Simulation summary

ScLu2AlO6 (R3) | WC (remark: doubtful) | directional harmonic mean hole mass ⟨1/m_h*⟩⁻¹ 1.176 m0
B8 barium oxide, uniaxially strained by -1.6% along [1-100] | rigid-ion Morse (force field) | E(ε) − E(0) 0.816 meV atom⁻¹ | uniaxial stress (+ tensile, − compressive) -0.758 GPa
Rb5CuSe3 (P-62m), +3% biaxial strain in the (11-20) plane | PBEsol (remark: doubtful: the gap is so narrow that the bands may be inverted) | directional harmonic mean hole mass ⟨1/m_h*⟩⁻¹ 2.767 m0
TiWZn6 (P4/mmm) | PET-OMat-S (machine-learned potential) | formation enthalpy -0.1 eV/atom
PtNi5 (C2/m) | MACE-MPA-0 (machine-learned potential) (remark: without LO-TO splitting) | ω_max(Γ) 261 1/cm
Mo4S3O5, 2D form | r2SCAN (remark: doubtful) | ionization energy 5.6 eV
half-Heusler TiPtGe (F-43m) | PET-MAD-S 1.6 (machine-learned potential) | atomic volume 18 Å³ per atom
MgPbAs2 (P3m1) | LDA | N(E) within ~0.2 eV of E_F 0.121 states/eV per atom
Au (Fm-3m) | EAM (force field) | B_0 167 GPa [measured: bulk modulus 171.7 GPa (298 K, adiabatic, from single-crystal constants)]
GeSi2O6 (C2), uniaxially strained by +3% along [100] | PBE | computed bandgap energy 4.5 eV
ordered Na0.5Li0.5BO2 (I-4), P = 3 GPa | PBE | computed bandgap energy 6.9 eV
δ-vanadium nitride | PBE | N(E) within ~0.2 eV of E_F 0.844 states/eV per atom | mean Fermi speed 4.311 10⁵ m/s
PbSnGeTe4, 2D form, +1.6% equibiaxial in-plane strain | r2SCAN | N(E) within ~0.2 eV of E_F 0.486 states/eV per atom
GeBi2Te4, 2D form, +2% equibiaxial in-plane strain | PBE (remark: doubtful) | ionization energy 4.7 eV
ordered W0.5Mo0.5N (P3m1) | revPBE (remark: doubtful) | mean Fermi speed 3.491 10⁵ m/s
Zr3Si3N8 (R-3m), at the lattice parameters of Zr3Ge3N8 | GLLB-SC | electron effective mass m* 0.60 m0
Cr3SiO8 (Pmmm), uniaxially strained by +0.8% along [001] | PBE | unit-cell parameter a 2.843 Å | unit-cell parameter b 6.236 Å | cell length c 6.315 Å | ρ_calc 4.629 g/cm³ | average nearest-neighbor distance 1.866 Å | minimum first-shell distance around O 1.835 Å
CuTe (F-43m) | r2SCAN | atomic volume 25 Å³ per atom [measured: CuTe (Pmmn): volume 21.37 Å³/atom (diffraction)]
Hf3NbC4 (R-3m) | PBE | atomic volume 12 Å³ per atom
Ta2O5 (tantalum pentoxide) (Cmmm) | PBE | atomic volume 14 Å³ per atom [measured: Ta2O5 (Pmmm): volume 12.73 Å³/atom (diffraction)]
MgScLuO4 (I4mm) | PBEsol | computed smallest valence-to-conduction band gap at the same k-point 3.055 eV
MnHfO2Br2 (Pmm2), uniaxially strained by +2.4% along [010] | rev-vdW-DF2 | unit-cell parameter a 3.555 Å | unit-cell parameter b 4.061 Å | cell length c 8.515 Å | ρ_calc 5.745 g/cm³ | average nearest-neighbor distance 2.269 Å | minimum first-shell distance around Mn 2.201 Å
Ca3Cu2O4Cl2 (I4/mmm), +0.5% biaxial strain parallel to (001) | MACE-MPA-0 (machine-learned potential) | atomic volume 15 Å³ per atom
GeO2 (germanium dioxide) (P6_422), at the lattice parameters of TiO2 | r2SCANh | computed smallest valence-to-conduction band gap at the same k-point 3.074 eV [measured: unstrained GeO2 (rutile, P42/mnm): band gap 4.68 eV]
Sr4Sc2Ni2O9 (Fmmm) | PBE+U | formation enthalpy -2.8 eV/atom
ordered GaP0.5Sb0.5 (P3m1), -2% biaxial strain parallel to (0001) | PBE | atomic volume 24 Å³ per atom
AlGaO3 (R3c) | optB88-vdW | atomic volume 9 Å³ per atom
V4Si3Ge (Pmmm) | PBE | ρ_calc 5.590 g/cm³ | average nearest-neighbor distance 2.485 Å | unit-cell parameter a 3.299 Å | unit-cell parameter b 4.334 Å | cell length c 7.492 Å | average distance from the V site to its 12 nearest neighbors 2.695 Å
GaNbC2 (P6_3mc), +3% biaxial strain parallel to (11-20) | MACE-MPA-0 (machine-learned potential) (remark: doubtful: it relaxed to a cell whose proportions differ from the given one's by over 8%) | atomic volume 13 Å³ per atom
RbFe2Bi2 (I4/mmm), spins alternating (110) planes | r2SCAN | magnetic moment 0.0 μB per atom
BeZnO2 (P3m1), +1.5% biaxial strain parallel to (0001) | PBE | E(ε) − E(0) 3.140 meV atom⁻¹ | half-trace of the in-plane stress tensor (compression negative) 3.662 GPa
ordered Sn0.4Si0.6 (Imm2), -1% biaxial strain parallel to (100) | GFN1-xTB (tight binding) | atomic volume 25 Å³ per atom